Simulation summary

[PBEsol] MnFeSb in P4/nmm, on the lattice of MnFeAs: magnetic moment = 0.0 μB per atom
[PBEsol] HfO2 in P3121: formation enthalpy = -3.3 eV per atom; vs experiment: HfO2 (P21/c): formation enthalpy -1145 kJ/mol (298 K, Barin thermochemical tables)
[HSE06@PBE] Sn3PtSe8 in C2/m, -0.5% biaxial strain in the (001) plane: calculated band gap = 0.8 eV
[rev-vdW-DF2] CdSnGe2O4 in Cm, No. 8, fixed MgSnGe2O4 cell: nearest-neighbor distance averaged over all atoms = 1.996 Å, average Cd-site bond length (4 nearest neighbors) = 2.307 Å